* MnP-type FeAs (Pnma): r2SCAN crystallographic density Dx 7.75 g/cc, energy relative to competing phases 0 meV/atom, atomisation energy per atom 3.87 eV/atom, DOS at EF 0.07 per eV per atom [experimental value: density 7.83 g/cm³]
* MnBO3 (C2/c): r²SCAN+U bulk modulus K 160 GPa
* CuNbO₃(11-1) surface (C2/m): r2SCAN E_surf 0.72 J/m2
* Pt₂CuSn (P4/mmm): r2SCAN crystallographic density Dx 15.28 g/cc, energy relative to competing phases 60 meV/atom, atomisation energy per atom 4.97 eV/atom, DOS at EF 0.29 per eV per atom
* MnCrF₅ (C2/c): r²SCAN+U mean atomic volume 12.9 Å3/atom [experimental value: volume 12.86 Å³/atom (diffraction)]
* KMn₂N₂ (I4/mmm): r2SCAN mean atomic volume 15.1 Å3/atom
* BaCuScS₃ (Cmcm): r2SCAN total magnetic moment per atom 0.00 μB/atom
* Hf₃Fe₂Si₃ (Cmcm): PBEsol mean atomic volume 14.9 Å3/atom
* Hf₃ZrO (Cm): r2SCAN E_form -1.14 eV/atom
* ordered Hg₀.₅Zn₀.₅Se (R3m): HSE06 calculated direct band gap 0.76 eV
* SrReO₄ (P2₁/c): r2SCAN mean atomic volume 14.4 Å3/atom
* V₈N(101) surface (P4₂/mnm): r2SCAN E_surf 3.03 J/m2
* BaCd2Cl6 (P-31m): r2SCAN bulk modulus K 31 GPa
* Mn₂SiB₂ (Cmmm): r2SCAN modulus of rigidity (G) 128 GPa, Young's modulus 309 GPa
* Hf₅ZnSb₃(11-22) surface (P6₃/mcm): r2SCAN vacuum work function 3.95 eV
* LaMnRhSi₂(104) surface (I-4m2): r2SCAN E_surf 1.49 J/m2
* Y2V2O7 (Fd-3m): r²SCAN+U modulus of rigidity (G) 97 GPa, Young's modulus 253 GPa
* YBiO4 (P2/c): r2SCAN E_form -2.21 eV/atom
* Cs₂Na₄Zn₂O₅ (P4₂/mnm): r²SCAN+rVV10 modulus of rigidity (G) 18 GPa, Young's modulus 48 GPa
* MgTi4Co5 (P4/mmm), (001) surface: r2SCAN vacuum work function 3.26 eV
* Ca4O(PO4)2 (P21): derived from r²SCAN and from diffusion Monte Carlo on cohesion (with LDA's fixed nodes) E_coh/V (DMC) 0.436 eV/Å³
* CaAlSiH (P3m1): G0W0 with the Wannier-Mott model (from r²SCAN) (remark: estimated for the indirect exciton, with the direct one at 1.82 eV, and with the binding by the Wannier-Mott model) calculated optical bandgap at the G0W0/BSE level 1.15 eV
* K6Si2OS6 (P21/c): r2SCAN bulk modulus K 23 GPa
* Zn2SnGeP4 (I-4): r2SCAN bulk modulus K 79 GPa
* Cr2Se3 (P-31c): r2SCAN crystallographic density Dx 5.53 g/cc, energy relative to competing phases -26 meV/atom, atomisation energy per atom 3.75 eV/atom, DOS at EF 0.03 per eV per atom [experimental value: Cr2Se3 (M (monoclinic, I2/m), C2/m): density 5.8 g/cm³; Cr2Se3 (phase not stated): cohesive energy 3.47 eV per atom (heats of formation)]
* MnFeGa(013) surface (Pnma): r2SCAN vacuum work function 4.32 eV
* Mn2Ga3 (P-3m1): r2SCAN (remark: the magnetic order is undecided) total magnetic moment per atom 1.32 μB/atom
* NaDyTi2O6 (Pmn21): r²SCAN+U bulk modulus K 180 GPa
* Ca₂RhIrO₆ (C2/m): r2SCAN total magnetic moment per atom 0.00 μB/atom
* LiFeAlH₆ (P6₃): r²SCAN, under hydrostatic pressure bulk modulus under hydrostatic pressure 40 GPa
* PbB2Se4 (P21/c): G0W0 from r²SCAN, before the exciton calculated G0W0 band gap without excitonic effects 2.28 eV
* Cs₃IrO₄ (Pnma), double counting: following, bands: r2scan, kelvin: 600: r²SCAN+DMFT at 600 K proportion of states on the magnetic ions at the poorer edge of the DMFT band gap, defined as 0 if the gap is absent or set by a broad band 0.00 %